First-principles data

Compound, Symmetry, System, Theory, Remark, Result, lab value
ordered Cd₀.₇₅Hg₀.₂₅Te, #8, "-1.5% biaxial strain in the (010) plane, other dimensions held", PET-OMAD-S (machine-learned potential), -, "energy relative to the unstrained cell 4.473 meV/atom; mean in-plane stress, positive in tension -1.437 GPa", -
Co3Ag3Al2, Fmmm, -, r²SCAN, -, theoretical band gap 0.00 eV, -
Hf2FePt3, R-3m, -, MACE-MPA-0 (machine-learned potential), -, shear modulus (Hill average) 87.42 GPa; Young's modulus (Hill average) 230.8 GPa; elastic constant C11 351.9 GPa; elastic constant C12 153.1 GPa; elastic constant C13 139.5 GPa; elastic constant C33 356.9 GPa, -
Pd3In2MnO8, P-1, -, PBE+U, -, largest spin moment on one atom 3.990 μB, -
AuInSn₂, #164, -, GGA-PBE, -, density of states within about 0.2 eV of the Fermi level 0.373 states/eV per atom; mean Fermi velocity 9.278 10⁵ m/s, -
BaTiO3, Amm2, -, GW (G0W0 from PBE), -, theoretical band gap 3.62 eV, BaTiO3 (P4mm): band gap = 3.2 eV
tetragonal rutile tin(IV) oxide, -, -, GGA-PBEsol, -, elastic constant C13 143.3 GPa; elastic constant C33 404.0 GPa; elastic constant C44 89.45 GPa; Poisson's ratio (Hill average) 0.300, "C13 = 155.5 GPa (cassiterite (rutile structure), 298 K), C33 = 449.6 GPa (cassiterite (rutile structure), 298 K), C44 = 103.1 GPa (cassiterite (rutile structure), 298 K), Poisson's ratio = 0.29 (298 K)"
cubic scandium(III) nitride, -, on the lattice of HfN, PET-MAD-S 1.6 (machine-learned potential), -, bulk modulus 170 GPa, "ScN (Fm-3m): bulk modulus = 221 GPa (powder, synchrotron XRD in a diamond anvil cell to 53.9 GPa)"
moschelite (dimercury diiodide), -, -, rev-vdW-DF2, -, energy of formation -0.45 eV/atom, formation enthalpy = -121.3 kJ/mol for Hg2I2 (tetragonal)
lanthanum metal (La), #229, at 2 GPa, MACE-MPA-0 (machine-learned potential), -, volume 34.6 Å³/atom, La (Fm-3m) at ambient pressure: volume = 37.03 Å³/atom (diffraction)
Cr4PtC2P, Ibam, -, GGA-PBE, -, volume 10.5 Å³/atom, -
ordered Sc₀.₇₅Al₀.₂₅N, #215, +0.75% uniaxial strain along [110], GGA-PBEsol, -, theoretical band gap 2.44 eV, -
Ag2Ge2O3, R-3m, at 1.5 GPa, GGA-PBEsol, -, lattice constant a 5.552 Å; lattice constant c 10.99 Å; density 6.947 g/cm³; mean distance to the nearest neighbour 2.076 Å; shortest distance from Ag to its first shell of neighbours 2.433 Å; longest distance from Ag to its first shell of neighbours 2.776 Å, -
body-centered cubic elemental potassium, -, -, GGA-PBEsol, -, density of states within about 0.2 eV of the Fermi level 0.719 states/eV per atom; mean Fermi velocity 8.470 10⁵ m/s; Young's modulus (Hill average) 3.83 GPa; elastic constant C44 3.03 GPa, "Young's modulus = 3.4 GPa, C44 = 1.88 GPa (single crystal)"
Mg₂CdIn₂SiO₈, #8, +1.6% biaxial strain in the (001) plane, PBE0@PBE, -, theoretical smallest direct gap 3.670 eV, -
Sc4N3F3, C2, "+2% uniaxial strain along [100], other dimensions held", GGA-PBE, -, hole mass (harmonic mean over directions) 2.419 m_e, -
ordered Ge₀.₅Si₂.₅N₄, #6, -1.5% biaxial strain in the (001) plane, HSE06@PBE, -, theoretical smallest direct gap 5.681 eV, -
ZrHfCN, #8, +3% biaxial strain in the (010) plane, r²SCAN, -, volume 12.8 Å³/atom, -
Sc₂Nb₂AuCu, #8, -1.5% biaxial strain in the (001) plane, GGA-PBEsol, -, longest distance from Au to its first shell of neighbours 3.119 Å, -
SbO2, Fm-3m, at 16 GPa, GGA-PBEsol, -, volume 11.1 Å³/atom, SbO2 (Pna21) at ambient pressure: volume = 12.90 Å³/atom (diffraction)
strontium aluminum niobate (Sr₂AlNbO₆), #123, +1.5% uniaxial strain along [100], mBJ, doubtful, mean electron mass 0.52 m_e, -
ordered Sn₀.₅Ge₀.₅, #119, -, LAK, -, density of states within about 0.2 eV of the Fermi level 0.424 states/eV per atom, -
ordered Sn₀.₅Ge₀.₅N, #46, +1% biaxial strain in the (001) plane, PW91, -, "hole mass (harmonic mean over directions) 0.627 m_e; energy relative to the unstrained cell 1.915 meV/atom; mean in-plane stress, positive in tension 2.010 GPa", -
CGeSi₄, #44, -3% uniaxial strain along [100], SevenNet-l3i5 (machine-learned potential), doubtful: it relaxed to a cell whose proportions differ from the given one's by over 8%, volume 17.0 Å³/atom, -